First-principles data

Within DFT (LDA), a (11-20)-oriented surface of Pb2SSe (R-3m, rhombohedral) (4.3 Å thick film) is found to have a theoretical band gap of 1.56 eV. In experiments on bulk PbS0.5Se0.5 (alloy, Fm-3m), the band gap is 0.33 eV (300 K). Within PBE+D3(BJ), a (11-20)-oriented surface of HgZn3S4 (P3m1, trigonal) (9.6 Å thick film) is found to have an electron affinity of 4.07 eV. A neutral P-on-As antisite in In4N2PAs (I-42m) (32-atom cell, from the pure elements) was studied in MACE-MPA-0+D3(BJ) (machine-learned potential), where its formation energy equals -0.11 eV. Within DFT-PBE, a (100)-oriented surface of TaWMo (I4mm, tetragonal) (7.9 Å thick film) is found to have a density of states within about 0.2 eV of the Fermi level of 1.081 states/eV per atom. Within AM05, the (010) surface of TlVO3 (Pbcm) (5.5 Å film) (remark: doubtful: it includes the strain energy of another functional's geometry) is found to have a surface energy of 0.17 J/m². Within AM05, AlCu (C2/m) is found to have a density of states within about 0.2 eV of the Fermi level of 0.305 states/eV per atom and a mean Fermi velocity of 9.622 10⁵ m/s. Within EAM (force field), a (11-20)-oriented surface of Ni3Cu3Al2 (R-3m, rhombohedral) (10.2 Å thick film) is found to have a surface energy of 1.44 J/m². Within SCAN, the (11-20) surface of Cd2SSe (P3m1) (8.4 Å film) is found to have an ionization energy of 6.24 eV.